DFT results

formula & symmetry & system & theory & remark & net magnetic moment μ [μ_B/atom] & measured \\
\hline
orthorhombic Nb5Fe (100) surface & Cmmm, No. 65 & 6.8 Å film & DFT (PBEsol) & - & 0.19 & - \\
trigonal RhCo3Ni2 (11-20) surface & P3m1, No. 156 & 3.8 Å film & PBEsol+SOC & - & 1.31 & - \\
Sr2CoPtO6 & - & (100) slab, about 8 Å thick, with Se for the outermost O & DFT-LDA & - & 0.35 & - \\
hexagonal NpCl3 & P63/m, No. 176 & - & LDA+U & - & 1.00 & - \\
tetragonal Co3Zn (110) surface & P4/mmm, No. 123 & 8.9 Å film & LDA (VWN) & - & 1.16 & - \\
hexagonal RbNiBr3 (11-20) surface & P63/mmc, No. 194 & 10.9 Å film & hybrid DFT (HSE06) & not the ground state & 0.40 & - \\
triclinic Hf2FeCo3Ni3 & P1, No. 1 & - & OFR2 & - & 0.68 & - \\
PdNi6 & R-3m & - & DFT (r2SCAN) & - & 0.69 & - \\
SrCa5Ir2O12 & P1 & - & hybrid DFT (HSE06) & - & 0.30 & - \\
rhombohedral FeCo3Ni3 (11-20) surface & R3m, No. 160 & 3.7 Å film & optPBE-vdW & - & 1.45 & - \\
hexagonal MnCuGa (11-20) surface & P-6m2, No. 187 & 8.1 Å film & DFT (PBEsol) & - & 1.05 & - \\
VGeSb & P4/nmm & (100) surface, 5.4 Å film & DFT (PBEsol) & - & 0.36 & - \\
hexagonal Ni6CoPt & P-6m2, No. 187 & - & DFT (PBEsol) & - & 0.74 & - \\
monoclinic Fe2Pd3Ni & C2/m, No. 12 & - & BEEF-vdW & - & 1.27 & - \\
orthorhombic CuGeO3 & - & - & r2SCAN+D3(BJ) & - & 0.20 & - \\
VO2(R) & - & (100) slab, 4.5 Å film & DFT-LDA & - & 0.33 & - \\
Ca2MgNi2O6 & Amm2 & - & BEEF-vdW & - & 0.16 & - \\
monoclinic Co3PtNi2 (100) surface & C2/m, No. 12 & 11.4 Å film & DFT (r2SCAN) & - & 1.27 & - \\
tetragonal EuC2 (100) surface & I4/mmm, No. 139 & 3.8 Å film & r2SCAN+SOC & - & 2.33 & - \\
tetragonal TiNb5W2Co4 & I4/mmm, No. 139 & - & PBEsol+SOC & doubtful: the result may owe much to the strain of another method's geometry & 0.34 & - \\
cubic Fe3NiN & Pm-3m, No. 221 & - & DFT-LDA & - & 1.57 & saturation moment per atom = 1.43 μB (powder) \\
tetragonal MnCoSn4 & I422, No. 97 & - & DFT (r2SCAN) & - & 0.72 & - \\
tetragonal Hf5Co4Pd & P4/mmm, No. 123 & - & vdW-DF2 & - & 0.30 & - \\
ZrMnPt2 & - & (100) slab, about 8 Å thick, with Fe for the outermost Mn & DFT (r2SCAN) & - & 0.93 & - \\